First-principles data

According to DFT-PBEsol, rhombohedral double perovskite Ba$_2$BiSbO$_6$ (+1.6% biaxial strain in the (10-10) plane) has a V/N of 16 Å^3/atom. Experimentally, unstrained Ba2BiSbO6 (R-3) has a volume of 15.66 Å³/atom (diffraction).
According to DFT-PBEsol, Ge$_3$SiC in R3m (-3% uniaxial strain along [0001]) has a V/N of 17 Å^3/atom.
At the DFT-PBEsol level, VTaC$_2$ in R-3m shows a V/N of 10 Å^3/atom.
According to DFT-PBE, CuIn5Se8 in P-42m has a V/N of 29 Å^3/atom.
According to DFT-PBEsol, MnCo$_2$Pt$_3$Ni$_2$ in P4mm has a V/N of 12 Å^3/atom.
According to Stillinger-Weber (force field), CdZn5S5Te in P3m1 has a V/N of 22 Å^3/atom.
At the MACE-MPA-0 (machine-learned potential) level, Ga$_5$PSb$_4$ in Imm2 shows a V/N of 28 Å^3/atom.
At the PET-OMat-S+D3(BJ) (machine-learned potential) level, Sr$_2$ZrTiO$_6$ in P4/mmm (P4/mmm order with 33% unlike pairs) shows a V/N of 13 Å^3/atom.
At the DFT-r2SCAN level, W$_3$Re in Immm (+1.6% uniaxial strain along [010]) shows a V/N of 16 Å^3/atom.
According to CHGNet 0.3.0 (machine-learned potential), LaPt2Si2 in P4/nmm has a V/N of 19 Å^3/atom.
At the DFT-r2SCAN level, IrMoO$_5$ in Amm2 (+2.4% biaxial strain in the (001) plane) shows a V/N of 14 Å^3/atom.
At the DFT-PBE level, AlInGa6Sb8 in F-43m (at 1.5 GPa) shows a V/N of 30 Å^3/atom.
At the DFT-PBE level, Sr2ZrFeO6 in Fm-3m (remark: doubtful) shows a V/N of 12 Å^3/atom.
At the DFT-PBE level, raspite-type PbWO$_4$ shows a V/N of 16 Å^3/atom. As measured, PbWO4 (P21/c) has a volume of 14.89 Å³/atom (diffraction).
According to SevenNet-0+D3(BJ) (machine-learned potential), In$_2$Ga$_2$PSbAs$_2$ in C2 (+1.5% uniaxial strain along [010]) has a V/N of 26 Å^3/atom.
At the PET-OMat-S (machine-learned potential) level, HfZrTi$_2$O$_8$ in Pmmm shows a V/N of 12 Å^3/atom.